Computed values

## orthorhombic ordered Mg<sub>0.25</sub>Cd<sub>0.25</sub>Zn<sub>0.5</sub>S (Amm2)
PBEsol results
formation energy: -0.86 eV/atom

## tetragonal ordered In<sub>0.5</sub>Al<sub>0.5</sub>P (P-4m2)
GW (G0W0@PBE) results
computed band gap: 2.26 eV
measured: In0.5Al0.5P (alloy, F-43m): smallest direct gap = 2.69 eV (film, 5 K)

## trigonal intermetallic TiCo<sub>2</sub>Cu (P3m1)
PW91 results
density of states within about 0.2 eV of the Fermi level: 0.887 states/eV per atom
mean Fermi velocity: 2.584 10⁵ m/s
spin polarisation near the Fermi level: -30.26 %
largest spin moment on one atom: 1.611 μB

## Zr2V3Ni (R-3m)
MACE-MPA-0 (machine-learned potential) results
volume: 16.1 Å³/atom